Computed values

| Compound | Space group | Case | Theory | Remark | Result | measured |
|---|---|---|---|---|---|---|
| Ta3Ag2Au | C2/m, #12 | - | GGA-PBEsol | - | density of electronic states g(E) within roughly 0.4 eV on either side of the Fermi level 0.836 states/eV per atom; Hill-averaged shear modulus G_H 65.52 GPa; VRH-averaged elastic modulus E 176.5 GPa; maximum zone-centre vibrational frequency of the computational cell 179.3 1/cm; ΔE_mix vs. P4/mmm TaAu and P4/mmm TaAg -10.71 meV/atom; Hill-averaged Poisson ratio 0.347 | - |
| NbTa5 | Cmmm | - | r2SCAN meta-GGA | - | density of electronic states g(E) within roughly 0.4 eV on either side of the Fermi level 1.303 states/eV per atom | - |
| Hf2SnPtSe8 | P2/m, #10 | +2.4% uniaxial strain along [100] | r2SCAN+rVV10 | - | density of electronic states g(E) within roughly 0.4 eV on either side of the Fermi level 0.213 states/eV per atom; E(ε) − E(0) 3.410 meV/atom; uniaxial stress (tension positive) 1.942 GPa | - |
| BaPt5 | P6/mmm, #191 | - | AM05 | - | density of electronic states g(E) within roughly 0.4 eV on either side of the Fermi level 0.719 states/eV per atom | - |
| Ta2NbCN2 | Ama2 | - | AM05 | - | density of electronic states g(E) within roughly 0.4 eV on either side of the Fermi level 0.241 states/eV per atom | - |
| TaNb2Au6 | R-3m, #166 | - | BEEF-vdW | - | density of electronic states g(E) within roughly 0.4 eV on either side of the Fermi level 0.404 states/eV per atom; maximum zone-centre vibrational frequency of the computational cell 170.8 1/cm; ΔE_mix vs. P6/mmm NbAu2 and P6/mmm TaAu2 -1.032 meV/atom | - |
| Pb2SiGe2C | P3m1 | - | GGA-PBEsol | - | density of electronic states g(E) within roughly 0.4 eV on either side of the Fermi level 0.204 states/eV per atom; Hill-averaged shear modulus G_H 27.84 GPa; VRH-averaged elastic modulus E 72.48 GPa; stiffness matrix element C11 101.3 GPa; stiffness matrix element C12 40.43 GPa; stiffness matrix element C13 38.18 GPa | - |
| HgPbTeSe | Pmm2, #25 | - | DFT-LDA | - | density of electronic states g(E) within roughly 0.4 eV on either side of the Fermi level 0.203 states/eV per atom | - |
| ScZrCo2 | Cmmm, #65 | - | r2SCAN+rVV10 | - | density of electronic states g(E) within roughly 0.4 eV on either side of the Fermi level 0.418 states/eV per atom; spin polarization P close to the Fermi level 45.85 %; largest atomic spin magnetic moment 1.281 Bohr magnetons | - |
| In2Ge2Ga2Te5Se | Amm2 | - | HISS | - | density of electronic states g(E) within roughly 0.4 eV on either side of the Fermi level 0.286 states/eV per atom | - |
| Pt9CdIn2 | P-3m1, #164 | - | rSCAN | - | density of electronic states g(E) within roughly 0.4 eV on either side of the Fermi level 0.722 states/eV per atom | - |
| Y2Pd2CdHgGe4 | C222, #21 | - | GGA-PBEsol | - | density of electronic states g(E) within roughly 0.4 eV on either side of the Fermi level 0.266 states/eV per atom; maximum zone-centre vibrational frequency of the computational cell 284.1 1/cm | - |
| Pt3Cu2Ga | P2/m, #10 | - | BEEF-vdW | - | density of electronic states g(E) within roughly 0.4 eV on either side of the Fermi level 0.395 states/eV per atom | - |
| Nb2Ni3RhAl6 | I4mm, #107 | - | r2SCAN meta-GGA | - | density of electronic states g(E) within roughly 0.4 eV on either side of the Fermi level 0.455 states/eV per atom | - |
| HfTa2W3C6 | P4/mmm, #123 | on the lattice of HfTa2Nb3C6 | HSE06 hybrid DFT | - | density of electronic states g(E) within roughly 0.4 eV on either side of the Fermi level 0.328 states/eV per atom | - |
| BaCaIn2AsP | C2/m, #12 | on the lattice of BaCaAg2AsP | GGA-PBEsol | - | density of electronic states g(E) within roughly 0.4 eV on either side of the Fermi level 0.346 states/eV per atom | - |
| SrYAu2Zn2 | C2/m, #12 | - | optB88-vdW | - | density of electronic states g(E) within roughly 0.4 eV on either side of the Fermi level 0.646 states/eV per atom | - |
| FeCu3 | P4/mmm | - | vdW-DF-cx | - | density of electronic states g(E) within roughly 0.4 eV on either side of the Fermi level 1.010 states/eV per atom; largest atomic spin magnetic moment 2.753 Bohr magnetons | - |
| LaRh2ZnIn2 | Cccm, #66 | - | SG4 | doubtful | density of electronic states g(E) within roughly 0.4 eV on either side of the Fermi level 0.677 states/eV per atom | - |
| Ti2MoZr6N3 | C2/m | -3% uniaxial strain along [010] | SOGGA11 | - | density of electronic states g(E) within roughly 0.4 eV on either side of the Fermi level 0.715 states/eV per atom; E(ε) − E(0) 6.647 meV/atom; uniaxial stress (tension positive) -3.812 GPa | - |
| cubic perovskite BaNbO3 | - | - | r2SCAN meta-GGA | - | density of electronic states g(E) within roughly 0.4 eV on either side of the Fermi level 0.255 states/eV per atom | - |
| Mg2Sr | I41/amd, #141 | - | GGA-PBEsol | - | density of electronic states g(E) within roughly 0.4 eV on either side of the Fermi level 0.756 states/eV per atom | - |
| MoAlSb | I4mm, #107 | - | SG4 | - | density of electronic states g(E) within roughly 0.4 eV on either side of the Fermi level 0.173 states/eV per atom | - |
| Mn3Si | Pm-3n | - | AM05 | - | density of electronic states g(E) within roughly 0.4 eV on either side of the Fermi level 1.413 states/eV per atom; spin polarization P close to the Fermi level 25.56 %; largest atomic spin magnetic moment 0.541 Bohr magnetons | Mn3Si (Fm-3m): ordered moment 1.72 μB (single crystal, for Mn, single-crystal neutron diffraction) |